BAl₃SbAs₃ (P3m1, #156) by PET-OMat-S (machine-learned potential) -> ΔH_f -0.05 eV per atom
TaMo₂S₃Se₃ (Cm, #8) by DFT (LDA) (remark: doubtful: it includes the strain energy of another functional's geometry) -> ΔH_f -0.96 eV per atom
ScTaMn₄ (P4/mmm, #123) by PET-OMat-S (machine-learned potential) -> ΔH_f -0.01 eV per atom
Ti₄IrAl₅ (P4/mmm, #123) by MS1 (remark: doubtful: it includes the strain energy of another functional's geometry) -> ΔH_f -0.54 eV per atom
NbAg3 (Fm-3m) by RPA@r2SCAN -> ΔH_f 0.36 eV per atom
HgGaSbSe (R3m, #160) by SevenNet-l3i5 (machine-learned potential) -> ΔH_f -0.24 eV per atom
dizirconium carbide (P3̄m1, #164) by rMS-RPBEl -> ΔH_f -0.67 eV per atom
AgCuCoSn (Pmmm, #47) by DFT (PBEsol) -> ΔH_f 0.11 eV per atom
V₂CoSn (Immm, #71) by RPA@r2SCAN -> ΔH_f -0.12 eV per atom
Mo₂Co₃Ag₂ (R3m, #160) by DFT (PBEsol) -> ΔH_f 0.37 eV per atom
NbWMoSe₆ (P3m1, #156) by OFR2 (remark: doubtful: it includes the strain energy of another functional's geometry) -> ΔH_f -0.75 eV per atom
Hf₂TaNbCr₈ (P4̄m2, #115) by DFT (PBEsol) -> ΔH_f -0.11 eV per atom
Cd3Hg3S2Te4 (Pm) by DFT (r2SCAN) -> ΔH_f -0.37 eV per atom
VWIr₁₀ (Imm2, #44) by optB88-vdW (remark: doubtful: it includes the strain energy of another functional's geometry) -> ΔH_f -0.23 eV per atom
Hf₃Zr₂TiCu₆ (Cmm2, #35) by DFT (r2SCAN) -> ΔH_f -0.13 eV per atom
MoRuGe (P-6m2) by MACE-MPA-0 (machine-learned potential) -> ΔH_f -0.16 eV per atom
CePt₂Zn₃ (P6/mmm, #191) by DFT (PBEsol) -> ΔH_f -0.64 eV per atom
lead sulfide (Amm2, #38) by PET-OMAD-S (machine-learned potential) -> ΔH_f -0.39 eV per atom; vs measured: PbS (Fm-3m): formation enthalpy -100 kJ/mol (298 K)
Ba₄Zn₆TlInSn₈ (I4̄2m, #121) by DFT (PBEsol) -> ΔH_f -0.42 eV per atom
Mg3LaSc2 (P4/mmm) by DFT (r2SCAN) -> ΔH_f -0.06 eV per atom
CdPbAs₂ (Amm2, #38) by PET-OMAD-S (machine-learned potential) -> ΔH_f 0.12 eV per atom
Na₃CaYS₄ (P4̄3m, #215) by DFT (PBEsol) -> ΔH_f -1.33 eV per atom
ZrInSn (Cmcm, #63) by PET-MAD-S 1.6 (machine-learned potential) -> ΔH_f -0.42 eV per atom
YPd2Sn2 (I4/mmm) by PET-MAD-S 1.6 (machine-learned potential) -> ΔH_f -0.69 eV per atom
In₂ZrCl₆ (R3̄, #148) by DFT (LDA) (remark: doubtful: it includes the strain energy of another functional's geometry) -> ΔH_f -1.70 eV per atom
HgAsP (R3m, #160) by RPA@r2SCAN (remark: doubtful: it includes the strain energy of another functional's geometry) -> ΔH_f 0.05 eV per atom
Ag3Te6BrCl2 (P1) by DFT (PBEsol) -> ΔH_f -0.19 eV per atom
Co3Ni5Al4 (P3m1) by DFT (PBEsol) -> ΔH_f -0.43 eV per atom
Na₂MgBr₂Cl₂ (I4/mmm, #139) by hybrid DFT (HSE06) -> ΔH_f -1.77 eV per atom
CuS (F-43m) by WC (remark: doubtful: it includes the strain energy of another functional's geometry) -> ΔH_f -0.22 eV per atom; vs measured: CuS (covellite, P63/mmc): formation enthalpy -52.3 kJ/mol (298 K)
GaSiP (R3m, #160) by OFR2 -> ΔH_f -0.29 eV per atom
beryllium sulfide (P4₂/mnm, #136) by DFT (r2SCAN) -> ΔH_f -1.17 eV per atom; vs measured: BeS (F-43m): formation enthalpy -233 kJ/mol (298 K, thermochemical tables)